DFT results

1. O4Pb2Sn [P1, triclinic]: rVV10 (remark: without LO-TO splitting) highest-frequency Γ mode without LO–TO splitting 615 cm-1
2. AgCNO [P21/m, monoclinic], (001) biaxial strain, ε = +1%: LDA (remark: without LO-TO splitting) highest-frequency Γ mode without LO–TO splitting 2268 cm-1; vs experiment: unstrained AgCNO (P21/m): highest zone-centre phonon 2152 cm⁻¹ (powder, FT-IR absorption)
3. NbS [I41md]: PBEsol (remark: without LO-TO splitting) highest-frequency Γ mode without LO–TO splitting 381 cm-1
4. Cd5OS4 [I-4m2]: PBEsol (remark: without LO-TO splitting) highest-frequency Γ mode without LO–TO splitting 360 cm-1
5. HfNiPd2 [I4/mmm, tetragonal]: PET-OMat-S (machine-learned potential) (remark: without LO-TO splitting) highest-frequency Γ mode without LO–TO splitting 197 cm-1
6. Pb2SSe [C2/m, monoclinic]: PET-OMAD-S (machine-learned potential) (remark: without LO-TO splitting) highest-frequency Γ mode without LO–TO splitting 194 cm-1
7. CuGaNb4 [I422, tetragonal]: SevenNet-0 (machine-learned potential) (remark: without LO-TO splitting) highest-frequency Γ mode without LO–TO splitting 221 cm-1
8. PdNi2AgSn2 [Cmmm]: r2SCAN (remark: without LO-TO splitting) highest-frequency Γ mode without LO–TO splitting 245 cm-1
9. B1 InP, -2.25% [111] uniaxial strain, lateral dimensions fixed: HSE06 (remark: without LO-TO splitting) highest-frequency Γ mode without LO–TO splitting 168 cm-1; vs experiment: unstrained InP (zinc blende, F-43m): highest zone-centre phonon 302 cm⁻¹ (confocal micro-Raman)
10. C3S2 [Cmce], at 2 GPa: HSE06+D3 (remark: without LO-TO splitting) highest-frequency Γ mode without LO–TO splitting 2239 cm-1
11. MgPb3Te5Zn [R3m, rhombohedral]: PET-OMat-S (machine-learned potential) (remark: without LO-TO splitting) highest-frequency Γ mode without LO–TO splitting 204 cm-1
12. InIrRhTi [I-4m2, tetragonal], (001) biaxial strain, ε = -1%: PBEsol (remark: without LO-TO splitting) highest-frequency Γ mode without LO–TO splitting 250 cm-1
13. H6PdSr [R-3m, rhombohedral]: PBEsol (remark: without LO-TO splitting) highest-frequency Γ mode without LO–TO splitting 1973 cm-1
14. CdF6He2Ti [Fm-3m, cubic]: r2SCAN (remark: without LO-TO splitting) highest-frequency Γ mode without LO–TO splitting 664 cm-1
15. Cd4HgSeTe4 [I-4m2, tetragonal]: HSE06 (remark: without LO-TO splitting) highest-frequency Γ mode without LO–TO splitting 169 cm-1
16. CsCdInBr2Cl4 [C2]: PBEsol (remark: without LO-TO splitting) highest-frequency Γ mode without LO–TO splitting 255 cm-1